Relaxed structures from a DFT study of Re on Cd's site in CdTe (F-43m)

They can include metastable forms and reference structures, such as a clean host or a free molecule. Learned potentials proposed many of the starting structures, and made any amorphous part.

A periodic cell (Cd26ReTe27, charge +1), relaxed in DD-RSH-CAM:
54
Lattice="9.7754 0 -9.7754 0 9.7754 -9.7754 9.7754 9.7754 0" pbc="T T T"
Te 11.258 11.26 -18.068
Te 18.039 18.041 -18.042
Te 14.661 14.653 -17.934
Te 11.402 8.155 -14.654
Te 8.15 11.398 -14.654
Te 14.665 11.4 -14.662
Te 11.396 14.65 -14.668
Te 17.934 14.654 -14.661
Te 14.662 17.931 -14.664
Cd 6.518 6.52 -13.032
Cd 9.775 9.784 -13.015
Cd 13.032 13.036 -13.028
Te 11.398 4.897 -11.399
Te 8.14 8.142 -11.41
Te 14.653 8.152 -11.399
Te 4.896 11.4 -11.396
Te 11.403 11.405 -11.403
Te 8.154 14.656 -11.399
Te 14.663 14.655 -11.39
Te 18.064 11.26 -11.262
Te 11.288 18.042 -11.284
Cd 9.774 6.546 -9.775
Cd 6.535 9.784 -9.774
Cd 13.014 9.783 -9.771
Cd 9.776 13.028 -9.771
Re 9.773 19.51 -9.776
Cd 6.531 3.251 -9.746
Cd 3.258 6.534 -9.742
Te 8.149 4.896 -8.153
Te 14.652 11.398 -8.153
Te 11.398 14.658 -8.15
Te 11.406 8.139 -8.141
Te 4.896 8.155 -8.146
Te 8.148 11.401 -8.144
Cd 6.521 0.039 -6.522
Cd 3.261 3.273 -6.514
Cd 9.741 3.253 -6.531
Cd 0.028 6.534 -6.515
Cd 6.513 6.521 -6.509
Cd 13.035 6.52 -6.519
Cd 3.248 9.764 -6.526
Cd 9.777 9.78 -6.529
Cd 6.524 13.037 -6.521
Te 4.888 4.883 -4.887
Te 8.153 8.147 -4.891
Te 11.399 11.397 -4.896
Cd 3.259 0.041 -3.253
Cd 6.516 3.273 -3.258
Cd 3.266 6.522 -3.263
Cd 9.758 6.526 -3.254
Cd 0.033 3.253 -3.242
Cd 6.528 9.755 -3.247
Cd 3.241 3.254 -0.028
Cd 6.52 6.53 -0.027

A periodic cell (Cd26ReTe27, charge -1, net moment 2 μB), relaxed in DD-RSH-CAM:
54
Lattice="9.7754 0 -9.7754 0 9.7754 -9.7754 9.7754 9.7754 0" pbc="T T T"
Cd 12.997 13.018 -19.492
Te 18.106 17.983 -18.095
Te 11.32 11.312 -17.996
Te 14.665 14.68 -17.923
Cd 16.402 19.495 -16.395
Cd 13.002 9.819 -16.317
Cd 9.828 13.024 -16.322
Cd 16.285 13.053 -16.283
Cd 13.062 16.329 -16.269
Te 11.408 8.134 -14.672
Te 8.156 11.395 -14.69
Te 14.663 11.402 -14.662
Te 11.412 14.68 -14.662
Te 17.917 14.683 -14.664
Te 14.663 18.005 -14.662
Cd 16.267 16.329 -13.053
Cd 13.033 6.524 -13.025
Cd 9.781 9.78 -13.047
Cd 16.324 9.813 -13.007
Cd 6.505 12.999 -13.04
Cd 19.501 13.026 -13.004
Cd 13.045 13.053 -13.037
Cd 9.798 16.316 -12.988
Cd 12.926 19.496 -12.928
Te 11.405 4.873 -11.404
Te 8.146 8.146 -11.402
Te 14.679 8.135 -11.405
Te 4.855 11.393 -11.393
Te 11.41 11.4 -11.409
Te 8.132 14.629 -11.419
Te 14.66 14.684 -11.399
Te 18.002 11.315 -11.338
Te 11.218 17.987 -11.229
Re 9.769 0.048 -9.778
Cd 9.776 6.508 -9.774
Cd 6.5 9.78 -9.769
Cd 13.052 9.78 -9.778
Cd 9.777 13.046 -9.772
Cd 16.331 13.018 -9.83
Cd 6.57 16.321 -9.752
Cd 12.981 16.326 -9.794
Te 14.695 11.392 -8.158
Te 8.144 4.872 -8.147
Te 4.871 8.137 -8.143
Te 11.404 8.146 -8.148
Te 8.14 11.4 -8.141
Te 11.421 14.629 -8.129
Cd 9.758 16.318 -6.559
Cd 6.52 6.524 -6.523
Cd 9.772 9.78 -6.5
Cd 13.05 12.999 -6.505
Te 4.888 4.875 -4.887
Te 8.144 8.132 -4.877
Te 11.394 11.395 -4.861

A periodic cell (Cd26ReTe27, charge -1, net moment 4 μB), relaxed in DD-RSH-CAM:
54
Lattice="9.7754 0 -9.7754 0 9.7754 -9.7754 9.7754 9.7754 0" pbc="T T T"
Cd 13 13.015 -19.497
Cd 16.336 16.315 -19.522
Te 11.327 11.354 -17.969
Te 18.02 17.946 -18.002
Te 14.659 14.671 -17.926
Cd 16.366 19.499 -16.357
Cd 13 9.828 -16.323
Cd 9.81 13.034 -16.307
Cd 16.281 13.052 -16.284
Cd 13.056 16.321 -16.276
Te 11.413 8.138 -14.676
Te 8.153 11.398 -14.684
Te 14.662 11.398 -14.663
Te 11.409 14.674 -14.662
Te 17.917 14.676 -14.664
Te 14.663 17.972 -14.662
Cd 6.498 6.546 -13.045
Cd 13.035 6.526 -13.026
Cd 9.782 9.781 -13.05
Cd 16.326 9.823 -13.003
Cd 6.511 13.006 -13.037
Cd 19.521 13.036 -13.018
Cd 13.048 13.052 -13.037
Cd 9.79 16.308 -13.004
Cd 12.963 19.5 -12.966
Te 11.41 4.878 -11.404
Te 14.685 8.137 -11.408
Te 8.147 8.15 -11.401
Te 4.86 11.398 -11.399
Te 11.413 11.399 -11.409
Te 17.995 11.356 -11.364
Te 8.138 14.642 -11.413
Te 14.665 14.674 -11.397
Te 11.305 17.951 -11.322
Re 9.769 0.019 -9.776
Cd 9.776 6.513 -9.773
Cd 6.495 9.781 -9.769
Cd 13.058 9.781 -9.778
Cd 9.777 13.043 -9.773
Cd 16.328 13.016 -9.826
Cd 12.991 16.319 -9.8
Te 14.691 11.398 -8.152
Te 8.141 4.877 -8.146
Te 4.866 8.137 -8.14
Te 11.404 8.15 -8.148
Te 8.137 11.399 -8.14
Te 11.414 14.642 -8.136
Cd 6.519 6.526 -6.521
Cd 9.771 9.78 -6.498
Cd 13.045 13.005 -6.509
Cd 9.767 16.309 -6.542
Te 4.888 4.876 -4.887
Te 8.139 8.136 -4.873
Te 11.397 11.398 -4.867

A periodic cell (Cd26ReTe27, net moment 1 μB), relaxed in DD-RSH-CAM with forces of up to 0.13 eV/Å left:
54
Lattice="9.7754 0 -9.7754 0 9.7754 -9.7754 9.7754 9.7754 0" pbc="T T T"
Cd 13.023 13.002 -19.526
Te 18.068 18.061 -18.078
Te 11.384 11.259 -17.932
Te 14.671 14.676 -17.936
Cd 9.773 6.575 -16.327
Cd 9.793 13.007 -16.295
Cd 16.305 13.063 -16.298
Cd 13.043 16.3 -16.284
Cd 16.335 19.542 -16.336
Te 8.143 11.394 -14.66
Te 14.667 11.441 -14.66
Te 11.394 14.676 -14.654
Te 17.942 14.674 -14.666
Te 14.664 17.945 -14.661
Te 11.408 8.133 -14.642
Cd 13.018 6.488 -13.018
Cd 9.777 9.784 -13.025
Cd 13.031 13.063 -13.019
Cd 16.287 16.297 -13.038
Cd 12.991 19.542 -12.99
Te 11.388 4.844 -11.391
Te 8.146 8.136 -11.404
Te 14.64 8.13 -11.41
Te 17.951 11.229 -11.38
Te 4.886 11.394 -11.403
Te 11.404 11.407 -11.403
Te 8.143 14.661 -11.407
Te 14.661 14.675 -11.381
Te 11.247 18.06 -11.259
Re 9.783 0.109 -9.769
Cd 9.777 6.516 -9.774
Cd 3.22 6.575 -9.777
Cd 16.327 6.569 -9.775
Cd 6.525 9.783 -9.773
Cd 13.028 9.781 -9.775
Cd 9.777 13.049 -9.773
Cd 16.315 12.988 -9.799
Te 8.159 4.845 -8.163
Te 4.905 8.134 -8.142
Te 11.404 8.135 -8.147
Te 8.148 11.406 -8.146
Te 14.66 11.395 -8.148
Te 11.405 14.666 -8.143
Cd 3.261 3.267 -6.516
Cd 6.529 6.488 -6.534
Cd 3.305 9.748 -6.467
Cd 9.776 9.781 -6.521
Te 4.886 4.88 -4.887
Te 8.14 8.129 -4.912
Te 11.405 11.395 -4.891
Cd 6.513 3.265 -3.257
Cd 6.474 9.742 -3.302
Cd 9.776 6.567 -3.226
Cd 9.754 12.991 -3.24

A periodic cell (Cd26ReTe27, net moment 5 μB), relaxed in DD-RSH-CAM with forces of up to 0.11 eV/Å left:
54
Lattice="9.7754 0 -9.7754 0 9.7754 -9.7754 9.7754 9.7754 0" pbc="T T T"
Cd 13.037 13.025 -19.528
Te 17.951 17.953 -17.952
Te 11.4 11.362 -17.922
Te 14.669 14.671 -17.929
Cd 9.779 6.548 -16.302
Cd 9.795 13.027 -16.285
Cd 16.302 13.055 -16.296
Te 11.413 8.137 -14.654
Te 8.15 11.398 -14.66
Te 14.665 11.421 -14.661
Te 11.398 14.671 -14.656
Te 17.933 14.671 -14.666
Te 14.664 17.933 -14.662
Cd 6.517 6.526 -13.033
Cd 13.019 6.492 -13.02
Cd 9.78 9.78 -13.028
Cd 6.519 13.037 -13.028
Cd 19.534 13.02 -13.034
Cd 13.032 13.055 -13.023
Te 11.398 4.851 -11.398
Te 8.151 8.139 -11.399
Te 14.654 8.133 -11.414
Te 4.888 11.398 -11.398
Te 11.404 11.406 -11.403
Te 17.925 11.356 -11.403
Te 8.146 14.67 -11.405
Te 14.66 14.671 -11.391
Te 11.374 17.953 -11.375
Re 9.78 0.045 -9.771
Cd 3.247 6.547 -9.77
Cd 9.776 6.509 -9.774
Cd 16.306 6.546 -9.778
Cd 6.521 9.779 -9.77
Cd 13.031 9.776 -9.779
Cd 9.776 13.049 -9.774
Cd 16.294 13.02 -9.792
Te 8.152 4.851 -8.152
Te 11.4 8.137 -8.15
Te 14.66 11.396 -8.152
Te 4.895 8.137 -8.137
Te 8.147 11.405 -8.146
Te 11.402 14.671 -8.147
Cd 6.527 0.01 -6.525
Cd 6.529 6.492 -6.531
Cd 13.038 6.526 -6.513
Cd 3.28 9.769 -6.494
Cd 9.772 9.776 -6.519
Cd 13.031 13.038 -6.52
Te 4.886 4.875 -4.888
Te 8.137 8.133 -4.897
Te 11.399 11.396 -4.891
Cd 6.498 9.763 -3.278
Cd 3.25 0.01 -3.248
Cd 9.773 6.545 -3.246

A periodic cell (Cd26ReTe27, charge -3), relaxed in DD-RSH-CAM with forces of up to 0.12 eV/Å left:
54
Lattice="9.7754 0 -9.7754 0 9.7754 -9.7754 9.7754 9.7754 0" pbc="T T T"
Cd 12.973 12.976 -19.442
Cd 16.422 16.341 -19.424
Te 18.185 18.166 -18.188
Te 11.352 11.256 -17.939
Te 14.651 14.672 -17.916
Cd 19.427 16.344 -16.422
Cd 16.424 19.466 -16.411
Cd 13.032 9.781 -16.268
Cd 9.856 12.987 -16.322
Cd 16.277 13.067 -16.269
Cd 13.063 16.314 -16.261
Te 11.376 8.076 -14.682
Te 8.147 11.386 -14.674
Te 14.665 11.419 -14.657
Te 11.416 14.67 -14.666
Te 14.655 18.017 -14.654
Te 17.915 14.681 -14.647
Cd 9.794 9.757 -13.061
Cd 16.259 16.316 -13.053
Cd 12.994 6.505 -12.99
Cd 6.502 12.997 -13.013
Cd 19.439 12.971 -12.982
Cd 13.057 13.06 -13.038
Cd 9.897 16.329 -12.898
Cd 12.883 19.453 -12.892
Te 11.376 4.813 -11.384
Te 8.142 8.146 -11.389
Te 14.686 8.075 -11.375
Te 17.945 11.236 -11.373
Te 4.84 11.376 -11.384
Te 11.415 11.387 -11.408
Te 8.135 14.629 -11.402
Te 14.666 14.682 -11.394
Te 11.108 18.162 -11.126
Cd 16.335 12.968 -9.874
Cd 12.883 16.345 -9.891
Re 9.763 0.306 -9.767
Cd 9.767 6.479 -9.766
Cd 13.07 9.756 -9.787
Cd 9.777 13.038 -9.762
Cd 6.467 9.759 -9.741
Te 8.145 4.816 -8.158
Te 4.841 8.081 -8.161
Te 11.394 8.141 -8.145
Te 8.129 11.385 -8.128
Te 14.688 11.381 -8.148
Te 11.413 14.629 -8.123
Cd 6.534 6.51 -6.546
Cd 9.748 9.755 -6.47
Cd 13.036 12.993 -6.499
Te 4.883 4.873 -4.875
Te 8.166 8.065 -4.857
Te 11.386 11.379 -4.852
Cd 6.502 9.757 -3.274

A periodic cell (Cd26ReTe27, charge -3, net moment 2 μB), relaxed in DD-RSH-CAM:
54
Lattice="9.7754 0 -9.7754 0 9.7754 -9.7754 9.7754 9.7754 0" pbc="T T T"
Cd 13.003 12.986 -19.46
Cd 16.376 16.348 -19.459
Te 18.073 18.081 -18.076
Te 11.309 11.31 -17.993
Te 14.667 14.674 -17.916
Cd 19.461 16.353 -16.376
Cd 16.362 19.47 -16.355
Cd 12.982 9.812 -16.325
Cd 9.845 12.99 -16.299
Cd 16.269 13.042 -16.264
Cd 13.048 16.299 -16.268
Te 11.392 8.107 -14.679
Te 8.136 11.394 -14.666
Te 14.659 11.376 -14.656
Te 17.916 14.679 -14.666
Te 14.657 17.961 -14.653
Te 11.404 14.674 -14.645
Cd 9.78 9.766 -13.055
Cd 13.007 6.5 -13.007
Cd 16.329 9.799 -12.987
Cd 6.522 13.021 -13.003
Cd 13.054 13.04 -13.043
Cd 19.459 12.98 -13.007
Cd 16.272 16.301 -13.039
Cd 12.948 19.465 -12.952
Cd 9.854 16.344 -12.941
Te 11.392 4.829 -11.399
Te 8.145 8.135 -11.389
Te 14.679 8.103 -11.394
Te 4.858 11.39 -11.397
Te 11.411 11.384 -11.405
Te 8.146 14.662 -11.39
Te 14.647 14.679 -11.392
Te 17.997 11.299 -11.316
Te 11.227 18.08 -11.239
Cd 16.308 12.98 -9.852
Cd 12.931 16.354 -9.854
Re 9.767 0.093 -9.765
Cd 9.769 6.471 -9.765
Cd 6.475 9.765 -9.756
Cd 13.063 9.761 -9.774
Cd 9.773 13.028 -9.764
Te 8.134 4.83 -8.141
Te 4.851 8.107 -8.143
Te 11.394 8.13 -8.144
Te 8.131 11.383 -8.129
Te 14.673 11.392 -8.137
Te 11.395 14.664 -8.141
Cd 6.523 6.501 -6.528
Cd 9.761 9.76 -6.476
Cd 13.018 13.021 -6.519
Te 4.881 4.864 -4.877
Te 8.143 8.1 -4.86
Te 11.398 11.392 -4.867

A periodic cell (Cd26ReTe27, charge -2, net moment 1 μB), relaxed in DD-RSH-CAM:
54
Lattice="9.7754 0 -9.7754 0 9.7754 -9.7754 9.7754 9.7754 0" pbc="T T T"
Cd 13.007 12.979 -19.463
Cd 16.378 16.355 -19.484
Te 18.17 18.082 -18.174
Te 11.366 11.269 -17.941
Te 14.666 14.684 -17.926
Cd 19.48 16.358 -16.38
Cd 16.424 19.45 -16.416
Cd 13.039 9.771 -16.272
Cd 9.851 12.982 -16.301
Cd 16.281 13.064 -16.277
Cd 13.064 16.314 -16.261
Te 11.395 8.098 -14.661
Te 8.145 11.373 -14.679
Te 14.656 11.415 -14.662
Te 11.405 14.681 -14.654
Te 17.928 14.684 -14.662
Te 14.665 17.999 -14.657
Cd 16.263 16.309 -13.05
Cd 13.005 6.484 -13.001
Cd 9.785 9.765 -13.044
Cd 16.28 9.778 -13.043
Cd 6.509 12.988 -13.02
Cd 19.463 12.967 -13.004
Cd 13.046 13.063 -13.031
Cd 9.836 16.345 -12.95
Cd 12.9 19.446 -12.904
Te 11.387 4.806 -11.393
Te 8.149 8.127 -11.389
Te 14.663 8.103 -11.402
Te 17.974 11.234 -11.36
Te 4.853 11.365 -11.392
Te 11.404 11.398 -11.402
Te 8.126 14.64 -11.416
Te 14.659 14.682 -11.38
Te 11.142 18.075 -11.161
Cd 16.329 12.958 -9.863
Re 9.792 0.203 -9.761
Cd 9.773 6.463 -9.769
Cd 6.492 9.761 -9.75
Cd 13.05 9.764 -9.781
Cd 9.771 13.06 -9.768
Cd 12.932 16.358 -9.838
Te 8.15 4.804 -8.156
Te 4.872 8.096 -8.142
Te 11.393 8.125 -8.15
Te 8.137 11.395 -8.136
Te 14.688 11.372 -8.148
Te 11.416 14.641 -8.124
Cd 6.535 6.476 -6.539
Cd 9.757 9.76 -6.491
Cd 13.035 12.992 -6.512
Te 4.882 4.854 -4.879
Te 8.138 8.095 -4.883
Te 11.396 11.37 -4.863

A periodic cell (Cd26ReTe27, charge -2, net moment 3 μB), relaxed in DD-RSH-CAM with forces of up to 0.13 eV/Å left:
54
Lattice="9.7754 0 -9.7754 0 9.7754 -9.7754 9.7754 9.7754 0" pbc="T T T"
Cd 13.003 12.978 -19.455
Cd 16.37 16.354 -19.48
Te 18.062 18.04 -18.058
Te 11.325 11.297 -17.989
Te 14.672 14.679 -17.927
Cd 19.48 16.35 -16.365
Cd 16.368 19.47 -16.362
Cd 12.999 9.809 -16.315
Cd 9.86 12.98 -16.31
Cd 16.279 13.06 -16.275
Cd 13.055 16.302 -16.268
Te 11.407 8.109 -14.67
Te 8.147 11.387 -14.672
Te 14.66 11.397 -14.657
Te 17.926 14.677 -14.666
Te 14.664 17.954 -14.657
Te 11.4 14.677 -14.648
Cd 9.783 9.764 -13.05
Cd 13.01 6.488 -13.006
Cd 16.322 9.809 -12.999
Cd 6.516 12.997 -13.017
Cd 19.461 12.974 -13.003
Cd 13.046 13.059 -13.034
Cd 9.837 16.346 -12.955
Cd 16.272 16.299 -13.043
Cd 12.954 19.467 -12.956
Te 11.399 4.819 -11.401
Te 8.152 8.128 -11.388
Te 14.672 8.111 -11.41
Te 4.864 11.382 -11.392
Te 11.407 11.394 -11.405
Te 8.136 14.656 -11.405
Te 14.653 14.676 -11.386
Te 18.001 11.287 -11.326
Te 11.257 18.035 -11.265
Cd 16.324 12.968 -9.862
Re 9.778 0.05 -9.769
Cd 9.773 6.46 -9.768
Cd 6.487 9.761 -9.756
Cd 13.055 9.763 -9.779
Cd 9.771 13.053 -9.768
Cd 12.948 16.35 -9.839
Te 11.392 8.125 -8.15
Te 8.142 4.818 -8.143
Te 4.867 8.106 -8.132
Te 8.134 11.392 -8.135
Te 14.677 11.385 -8.148
Te 11.405 14.655 -8.136
Cd 6.531 6.482 -6.534
Cd 9.761 9.76 -6.487
Cd 13.029 13.001 -6.518
Te 4.883 4.856 -4.88
Te 8.131 8.105 -4.873
Te 11.395 11.384 -4.871

A periodic cell (Cd26ReTe27, charge +1, net moment 2 μB), relaxed in DD-RSH-CAM:
54
Lattice="9.7754 0 -9.7754 0 9.7754 -9.7754 9.7754 9.7754 0" pbc="T T T"
Te 18.082 18.081 -18.071
Te 11.367 11.228 -17.929
Te 14.677 14.678 -17.946
Te 14.667 11.441 -14.659
Te 11.411 14.677 -14.651
Te 17.926 14.676 -14.669
Te 14.663 17.946 -14.662
Te 11.408 8.137 -14.626
Te 8.156 11.391 -14.648
Cd 6.506 6.527 -13.027
Cd 9.779 9.781 -13.003
Cd 13.031 13.052 -13.005
Te 11.388 4.852 -11.377
Te 8.14 8.136 -11.404
Te 14.641 8.134 -11.404
Te 17.965 11.204 -11.391
Te 4.89 11.392 -11.399
Te 11.405 11.407 -11.396
Te 8.154 14.658 -11.407
Te 14.655 14.676 -11.371
Te 11.237 18.08 -11.266
Re 9.78 0.114 -9.771
Cd 9.773 6.535 -9.774
Cd 3.218 6.567 -9.752
Cd 6.53 9.779 -9.773
Cd 13.019 9.779 -9.773
Cd 3.256 13.007 -9.769
Cd 9.774 13.035 -9.773
Cd 16.306 12.993 -9.78
Te 8.162 4.848 -8.174
Te 8.146 11.403 -8.152
Te 14.656 11.392 -8.15
Te 4.901 8.138 -8.147
Te 11.405 8.135 -8.146
Te 11.392 14.662 -8.147
Cd 6.542 0.032 -6.532
Cd 3.258 3.271 -6.518
Cd 9.754 3.27 -6.487
Cd 6.518 6.479 -6.54
Cd 13.047 6.531 -6.522
Cd 0.036 6.552 -6.515
Cd 9.771 9.775 -6.539
Cd 6.53 13.051 -6.537
Cd 3.319 9.723 -6.445
Te 4.885 4.873 -4.888
Te 8.139 8.125 -4.928
Te 11.394 11.392 -4.906
Cd 0.028 3.262 -3.276
Cd 6.514 3.266 -3.258
Cd 9.745 6.545 -3.259
Cd 6.46 9.712 -3.327
Cd 3.235 0.032 -3.243
Cd 3.253 6.483 -3.24
Cd 6.555 6.562 -0.025

A periodic cell (Cd26ReTe27, charge +1, net moment 4 μB), relaxed in DD-RSH-CAM:
54
Lattice="9.7754 0 -9.7754 0 9.7754 -9.7754 9.7754 9.7754 0" pbc="T T T"
Cd 13.042 13.049 -19.539
Te 11.343 11.348 -17.95
Te 18.055 17.949 -18.021
Te 14.681 14.685 -17.925
Cd 13.048 9.766 -16.263
Te 8.168 11.393 -14.655
Te 14.665 11.422 -14.661
Te 17.911 14.685 -14.677
Te 14.663 17.956 -14.663
Te 11.421 8.144 -14.635
Te 11.422 14.685 -14.647
Cd 6.511 6.538 -13.028
Cd 9.784 9.775 -13.008
Cd 13.033 13.041 -13.016
Te 11.397 4.865 -11.391
Te 8.145 8.139 -11.401
Te 14.659 8.146 -11.413
Te 17.98 11.348 -11.381
Te 4.878 11.389 -11.381
Te 11.407 11.404 -11.399
Te 8.141 14.638 -11.413
Te 14.649 14.684 -11.396
Te 11.272 17.948 -11.305
Re 9.775 0.023 -9.777
Cd 6.514 3.267 -9.781
Cd 9.774 6.527 -9.774
Cd 6.528 9.773 -9.768
Cd 13.022 9.771 -9.78
Cd 9.774 13.029 -9.774
Cd 3.253 6.529 -9.724
Te 8.153 4.863 -8.158
Te 14.67 11.386 -8.169
Te 4.89 8.149 -8.136
Te 11.403 8.137 -8.149
Te 8.143 11.402 -8.15
Te 11.406 14.637 -8.139
Cd 6.544 0.047 -6.53
Cd 3.27 3.248 -6.514
Cd 9.772 3.295 -6.483
Cd 0.059 6.517 -6.489
Cd 6.514 6.486 -6.536
Cd 13.043 6.54 -6.521
Cd 9.766 9.771 -6.537
Cd 6.525 13.042 -6.528
Te 4.885 4.868 -4.888
Te 8.129 8.136 -4.915
Te 11.382 11.389 -4.896
Cd 6.503 3.248 -3.261
Cd 0.01 3.293 -3.287
Cd 9.721 6.514 -3.282
Cd 6.504 9.757 -3.285
Cd 3.234 0.047 -3.242
Cd 3.259 6.489 -3.24
Cd 6.525 6.529 -0.047

A periodic cell (Cd26ReTe27, charge -1), relaxed in DD-RSH-CAM:
54
Lattice="9.7754 0 -9.7754 0 9.7754 -9.7754 9.7754 9.7754 0" pbc="T T T"
Cd 13.014 12.958 -19.474
Te 18.135 18.133 -18.161
Te 11.427 11.215 -17.873
Te 14.666 14.694 -17.948
Cd 19.501 16.402 -16.374
Cd 16.384 19.492 -16.384
Cd 9.836 12.969 -16.283
Cd 16.298 13.093 -16.29
Cd 13.051 16.306 -16.267
Te 8.138 11.376 -14.66
Te 14.654 11.467 -14.655
Te 17.954 14.691 -14.66
Te 14.663 17.972 -14.654
Te 11.401 8.106 -14.633
Te 11.377 14.696 -14.639
Cd 12.988 6.446 -12.995
Cd 9.776 9.771 -13.021
Cd 19.464 12.934 -12.999
Cd 6.508 13.011 -13.015
Cd 13.022 13.088 -13.003
Cd 16.267 16.295 -13.04
Cd 9.795 16.388 -12.954
Cd 12.927 19.479 -12.934
Te 11.37 4.78 -11.379
Te 8.146 8.12 -11.386
Te 14.624 8.107 -11.417
Te 17.926 11.145 -11.396
Te 4.865 11.367 -11.395
Te 11.394 11.41 -11.393
Te 8.126 14.664 -11.41
Te 14.654 14.689 -11.35
Te 11.152 18.128 -11.177
Cd 16.325 12.928 -9.852
Cd 9.768 6.467 -9.766
Cd 6.51 9.77 -9.755
Cd 13.027 9.766 -9.777
Cd 9.764 13.069 -9.765
Cd 12.935 16.398 -9.809
Re 9.801 0.251 -9.74
Cd 16.36 6.617 -9.741
Te 8.157 4.78 -8.163
Te 4.897 8.105 -8.133
Te 11.388 8.119 -8.148
Te 8.137 11.408 -8.137
Te 14.662 11.377 -8.145
Te 11.401 14.671 -8.131
Cd 6.538 6.447 -6.547
Cd 9.761 9.769 -6.508
Cd 13.022 13.019 -6.519
Cd 3.333 9.725 -6.425
Te 4.877 4.854 -4.881
Te 8.122 8.105 -4.913
Te 11.398 11.376 -4.876
Cd 6.439 9.741 -3.326

A periodic cell (Cd26ReTe27, charge -1, net moment 4 μB), relaxed in DD-RSH-CAM:
54
Lattice="9.7754 0 -9.7754 0 9.7754 -9.7754 9.7754 9.7754 0" pbc="T T T"
Cd 12.996 12.98 -19.47
Cd 16.326 16.347 -19.487
Te 11.32 11.303 -17.966
Te 17.973 18.008 -17.958
Te 14.656 14.659 -17.922
Cd 6.527 9.776 -16.294
Cd 13.007 9.801 -16.303
Cd 9.816 12.999 -16.304
Cd 16.275 13.048 -16.275
Cd 13.034 16.288 -16.279
Cd 19.508 16.339 -16.312
Te 11.407 8.126 -14.654
Te 14.656 11.394 -14.654
Te 11.392 14.659 -14.652
Te 17.921 14.66 -14.657
Te 14.657 17.921 -14.654
Te 8.146 11.398 -14.646
Cd 13.023 6.495 -13.014
Cd 9.778 9.765 -13.027
Cd 16.309 9.797 -13.003
Cd 6.527 13.039 -13.006
Cd 13.04 13.049 -13.031
Cd 19.503 12.998 -13.006
Cd 9.806 16.34 -12.995
Cd 16.283 16.289 -13.025
Te 11.405 4.836 -11.394
Te 8.148 8.124 -11.387
Te 14.661 8.125 -11.402
Te 4.883 11.398 -11.389
Te 11.399 11.403 -11.396
Te 8.141 14.684 -11.392
Te 14.656 14.66 -11.385
Te 11.336 18.011 -11.354
Te 17.991 11.305 -11.347
Cd 9.768 6.465 -9.766
Cd 6.502 9.763 -9.759
Cd 13.032 9.763 -9.773
Cd 16.317 12.977 -9.835
Cd 9.767 13.055 -9.767
Cd 12.984 16.347 -9.823
Re 9.767 19.531 -9.768
Te 8.13 4.835 -8.141
Te 4.872 8.124 -8.134
Te 11.388 8.121 -8.147
Te 8.135 11.401 -8.139
Te 14.652 11.395 -8.146
Te 11.393 14.682 -8.144
Cd 6.513 6.493 -6.52
Cd 9.758 9.762 -6.508
Cd 13.009 13.036 -6.529
Te 4.878 4.859 -4.881
Te 8.127 8.123 -4.883
Te 11.389 11.394 -4.891
Cd 3.238 0.001 -3.237

A periodic cell (Cd26ReTe27, net moment 3 μB), relaxed in DD-RSH-CAM:
54
Lattice="9.7754 0 -9.7754 0 9.7754 -9.7754 9.7754 9.7754 0" pbc="T T T"
Te 11.302 11.367 -17.96
Te 18.12 17.923 -18.047
Te 14.667 14.683 -17.925
Cd 16.409 19.507 -16.381
Cd 12.993 9.814 -16.312
Cd 16.279 13.036 -16.295
Te 11.416 8.14 -14.658
Te 8.162 11.392 -14.685
Te 14.661 11.393 -14.664
Te 11.438 14.685 -14.655
Te 17.887 14.688 -14.669
Te 14.663 18.01 -14.661
Cd 9.784 3.319 -13.054
Cd 13.061 6.537 -13.023
Cd 6.484 6.569 -13.042
Cd 9.781 9.781 -13.036
Cd 16.33 9.809 -13.018
Cd 6.483 12.981 -13.05
Cd 13.051 13.037 -13.025
Cd 12.919 19.51 -12.941
Te 11.408 4.909 -11.401
Te 14.703 8.145 -11.398
Te 8.137 8.157 -11.405
Te 4.836 11.385 -11.389
Te 11.42 11.388 -11.406
Te 18.018 11.374 -11.382
Te 8.131 14.592 -11.425
Te 14.656 14.686 -11.396
Te 11.207 17.929 -11.275
Re 9.764 0.033 -9.782
Cd 6.551 3.272 -9.797
Cd 9.777 6.546 -9.773
Cd 6.492 9.779 -9.772
Cd 13.059 9.777 -9.775
Cd 9.776 13.011 -9.774
Cd 6.574 16.288 -9.785
Cd 12.978 16.293 -9.756
Cd 13.002 3.271 -9.749
Te 14.716 11.383 -8.162
Te 8.145 4.906 -8.148
Te 4.85 8.146 -8.148
Te 11.414 8.156 -8.143
Te 8.13 11.389 -8.143
Te 11.42 14.591 -8.124
Cd 3.295 3.203 -6.499
Cd 9.776 3.313 -6.498
Cd 0.048 6.486 -6.502
Cd 6.494 6.534 -6.522
Cd 13.069 6.568 -6.501
Cd 9.77 9.78 -6.512
Te 4.886 4.872 -4.888
Te 8.137 8.137 -4.891
Te 11.387 11.391 -4.867
Cd 9.736 6.487 -3.265
